First-principles data

terbium disulfide in P2_1/c | DFT-PBEsol | atomic volume 19.5 A^3/atom
Li6ZnGe2 in P-6m2, non-spin-polarized | DFT (r2SCAN) | atomic volume 14.8 A^3/atom
Rb2CeF6 in Cmcm | r²SCAN+U | atomic volume 17.4 A^3/atom
YCo(BO3)2 in R-3 | DFT-PBE | atomic volume 10.0 A^3/atom
TlNbOCl4 in C2 | r²SCAN+rVV10 | atomic volume 23.8 A^3/atom
iron(II) fluoride in C2/m | PBE+U | atomic volume 12.8 A^3/atom [lab value: FeF2 (P42/mnm): volume = 12.16 Å³/atom (diffraction)]
Ti6OsIr in Pm-3 | DFT-PBE | atomic volume 15.8 A^3/atom
Cs2SnSb2 in Ibam | r²SCAN+rVV10 | atomic volume 46.5 A^3/atom
MgMnO2(OH)2 in C2/m | DFT-PBE | atomic volume 9.0 A^3/atom
Tl3BS3 in C2/c | DFT (r2SCAN) | atomic volume 27.4 A^3/atom [lab value: Tl3BS3 (P21/m): volume = 24.98 Å³/atom (diffraction)]
Sc6Be7Si5 in P-62m | DFT-PBE | atomic volume 14.5 A^3/atom
Ta5Co2B12 in Immm | DFT (r2SCAN) | atomic volume 8.8 A^3/atom
Ag3HgF3 in R3m | hybrid DFT (HSE06) | atomic volume 18.2 A^3/atom
ScMoC2 in P63/mmc | DFT (r2SCAN) | atomic volume 11.1 A^3/atom
YbGaGe in P6_3/mmc | DFT (r2SCAN) | atomic volume 21.0 A^3/atom
LiCrVS3 in Fddd | DFT (r2SCAN) | atomic volume 15.8 A^3/atom
NiAs-type manganese selenide | DFT-PBE | atomic volume 19.2 A^3/atom [lab value: MnSe (P63mc): volume = 24.70 Å³/atom (diffraction)]
LaRhPtGeSi in P4/nmm | DFT (r2SCAN) | atomic volume 18.5 A^3/atom
Ag2PS3 in P312 | r²SCAN+D4 | atomic volume 21.3 A^3/atom [lab value: Ag2PS3 (P212121): volume = 20.21 Å³/atom (diffraction)]
Bi2Se2S in Pnma | r²SCAN+rVV10 | atomic volume 27.6 A^3/atom
cesium telluride in Fm-3m | optB86b-vdW | atomic volume 57.3 A^3/atom
SrLaFeO3 in R-3m | r²SCAN+U | atomic volume 17.8 A^3/atom
TiTa5Sn2 in P-4m2 | DFT-PBE | atomic volume 18.7 A^3/atom
SrVHO2 in P4/mmm | r²SCAN+rVV10 | atomic volume 11.2 A^3/atom